optB88-vdW predicts that HfZrCN in P3m1 has an elastic Debye temperature of 552.6 K.
PBEsol gives Y2PtZn in P4/mmm an elastic Debye temperature of 257.1 K.
PBE+D4 gives InAs in Immm an elastic Debye temperature of 237.1 K. As measured, InAs (zincblende, F-43m) has a Debye temperature of 250.9 K (0 K, calorimetric).
PBEsol gives ordered Sn0.375Si0.625 in Cmm2 an elastic Debye temperature of 348.2 K.
PBEsol gives Pd3Fe in Pm-3m (lattice parameters set to Ni3Fe values) an elastic Debye temperature of 567.8 K.
PBEsol predicts that GaAlInN3 in P3m1 has an elastic Debye temperature of 668.0 K.
PET-OMAD-S (machine-learned potential) predicts that Ga4Al4NP7 in Cm has an elastic Debye temperature of 455.0 K.
PBE predicts that Al3Sb2As in P3m1 has an elastic Debye temperature of 306.5 K and a hole mass (harmonic mean over directions) of 0.173 m_e.
PET-OMat-S (machine-learned potential) predicts that NaLiTaO2 in Cm has an elastic Debye temperature of 328.1 K.
r2SCAN predicts that bcc Fe in Im-3m has an elastic Debye temperature of 432.9 K. As measured, Fe (Im-3m) has a Debye temperature of 470 K (α).
PBE gives Ga5ScN6 in P3m1 an elastic Debye temperature of 553.9 K.
PET-OMat-S (machine-learned potential) gives In3P2Sb in Imm2 an elastic Debye temperature of 247.8 K.
PBEsol predicts that Cu3Au-type PtNi3 (lattice parameters set to PtCu3 values) has an elastic Debye temperature of 380.5 K.
vdW-DF gives LaAgLi in P-6m2 an elastic Debye temperature of 176.8 K.
PBEsol predicts that PbCdSSe in P4/mmm has an elastic Debye temperature of 227.2 K.
PBE+D3(BJ) gives CuAu-ordered GaP0.5As0.5 an elastic Debye temperature of 375.7 K.
PBEsol gives GeHfO4 in P-42_1m an elastic Debye temperature of 568.7 K.
PBEsol predicts that Cs4CdAsP in R3m has an elastic Debye temperature of 113.7 K.
PBE predicts that Ga2AlSb3 in I-4m2 has an elastic Debye temperature of 259.4 K.
PBEsol predicts that face-centered cubic Ni has an elastic Debye temperature of 520.1 K. In experiments on Ni (Fm-3m), the Debye temperature is 456 K (calorimetric, specific-heat curve fitting).
PBEsol predicts that SrMnO3 in Pm-3m has an elastic Debye temperature of 662.0 K.
PBE predicts that ordered Ge0.75Si0.25 in P-4m2 has an elastic Debye temperature of 390.0 K.
PBE gives ordered In0.5Al0.5Sb in P-4m2 an elastic Debye temperature of 228.4 K.
PBE predicts that B2 TiCo has an elastic Debye temperature of 446.5 K. As measured, it has a Debye temperature of 400 K (from elastic constants, quoted from Siethoff).